First-principles data

compound  space group  case  functional  remark  result  experiment
Cd3Al2P4  C2/c  -  DFT-PBEsol  -  atomic volume 21.5 Å³ per atom  -
C29H23OP  Cc  -  rVV10  -  atomic volume 10.0 Å³ per atom  volume 10.57 Å³/atom (273 K, diffraction)
PdLa4O8  Cmmm, No. 65  -  DFT-HSE06  -  formation energy per atom -2.72 eV/atom  -
BeMg5SSe5  R3, No. 146  -  PET-MAD-S 1.6 (machine-learned potential)  -  atomic volume 24.1 Å³ per atom  -
Sn3NbS3Se5  Pm, No. 6  -  PET-OMat-S (machine-learned potential)  doubtful: it includes the strain energy of another functional's geometry  formation energy per atom -0.44 eV/atom  -
Ti3TaSi2  Fmm2, No. 42  -  PET-OMat-S (machine-learned potential)  -  atomic volume 15.7 Å³ per atom  -
BaTiO3  Amm2  +4.5% shear strain between [010] and [100]  DD-RSH-CAM  -  calculated energy band gap 4.98 eV  unstrained BaTiO3 (P4mm): band gap 3.2 eV
Ru6AgCo  P2/m, No. 10  -  DFT-PBEsol  -  atomic volume 13.4 Å³ per atom  -
Mn4MgSeTe4  R3m, No. 160  -  DFT-r2SCAN  -  electron effective mass m* 3.42 mₑ  -
Co5Ni7  C2/m  -  MEAM (force field)  -  VRH shear modulus G 89.56 GPa; VRH-averaged elastic modulus E 234.0 GPa; VRH Poisson's ratio 0.306; longitudinal sound velocity vl (polycrystalline) 6.015 km s⁻¹; transverse elastic wave velocity in the polycrystal 3.178 km s⁻¹; Debye characteristic temperature from elastic data 475.4 K  -
PbNbSn2O6  P4mm, No. 99  fixed Sn2TiPbO6 cell  DFT (LDA)  -  DOS within ~0.2 eV of EF 0.183 states/eV per atom  -
Sb2AsBi  I-42d, No. 122  -  DFT (LDA)  doubtful  DOS within ~0.2 eV of EF 0.602 states/eV per atom  -
Sn2InAg4Sb  I4/mmm, No. 139  -  PET-OMat-S (machine-learned potential)  -  softest optical mode frequency at q = 0 (negative if unstable) -59.52 1/cm  -
SrAgAs  P-6m2  -  DFT-r2SCAN  -  formation energy per atom -0.88 eV/atom  -
Ni5Rh4Ru  P3m1, No. 156  -  r2SCAN-L  -  net magnetic moment μ 0.43 Bohr magnetons per atom  -
Mg2MnTeO6  P1  spins up-up-down  optB86b-vdW+U  -  calculated energy band gap 1.56 eV  -